crystal, space group, case, theory, remark, result, experiment
GeSb2Te4, -, "two-dimensional structure, uniaxial Δa/a0 = +1%, with a the shortest lattice vector", RPBE, -, E_vac − E_CBM 3.87 eV, -
ordered W0.5Mo0.5S2, -, two-dimensional structure, DFT (r2SCAN), -, IP 5.99 eV, -
triclinic Zr7As4O8, P-1, -, mBJ, -, theoretical Eg^dir 0.929 eV, -
rhombohedral Mn2PCl, R-3m, -, DFT (PBE), -, lattice parameter a 3.704 Å; unit-cell parameter c 18.03 Å; volumetric mass density 4.099 g cm⁻³; mean nearest-neighbour distance 2.513 Å; d_min(P–first shell) 2.388 Å; distance from P to its farthest first-shell neighbor 2.388 Å, -
tetragonal NiCu2Hg, P4/mmm, -, MACE-MPA-0 (machine-learned potential), -, G_VRH 46.75 GPa; modulus of elasticity (Hill average) 124.6 GPa; single-crystal elastic constant C11 157.3 GPa; single-crystal elastic constant C12 114.1 GPa; single-crystal elastic constant C13 103.7 GPa; single-crystal elastic constant C33 161.8 GPa, -
GaAs, -, sheared by +1.5% between the [110] and [001] axes, MACE-MPA-0 (machine-learned potential), without LO-TO splitting, ω_max(Γ) 249 1/cm, "unstrained GaAs (F-43m): highest zone-centre phonon 269.1 cm⁻¹ (polycrystal, 295 K, micro-Raman)"
bcc Fe, Im-3m, -, DFT (r2SCAN), -, single-crystal elastic constant C12 157.1 GPa; single-crystal elastic constant C44 104.4 GPa; largest local magnetic moment (spin contribution) 2.806 μ_B; Poisson's ratio (Voigt–Reuss–Hill average) 0.331; longitudinal acoustic velocity (polycrystalline average) 5.905 km/s; polycrystalline shear wave velocity 2.968 km/s, "C12 141 GPa (α, bcc, single crystal, 298 K), C44 116 GPa (α (ferrite), single crystal), ordered moment 2.2 μB (bcc, for Fe, 0 K, neutron diffraction), Poisson's ratio 0.293 (293 K, soft), longitudinal speed of sound 5.96 km/s (bulk (plate) velocity), transverse speed of sound 3.178 km/s (298 K, quasi-isotropic)"
Sn2S3Se, Cm, P3m1 order, PBE+D3(BJ), -, energy relative to the ordered P2/m structure 3.098 meV/atom, -
rhombohedral ordered Sc0.8In0.2N, R-3m, "biaxial ε∥ = +1.6%, (0001) plane", SevenNet-0 (machine-learned potential), -, atomic volume 12.0 A^3/atom, -
β-Ge3N4, -, "+2% biaxial strain parallel to (0001), zero out-of-plane strain", DFT (PBE), -, mean in-plane stress (negative in compression) 7.824 GPa, -
rock-salt HfC, Fm-3m, -, rSCAN, -, ΔEf -1.15 eV/atom, formation enthalpy -52.3 kcal/mol (298 K)
trigonal ordered GaTe0.25Se0.25S0.5, P3m1, -, PBE+D3(BJ), -, lowest zone-centre optic mode frequency (negative when imaginary) 23.46 1/cm, -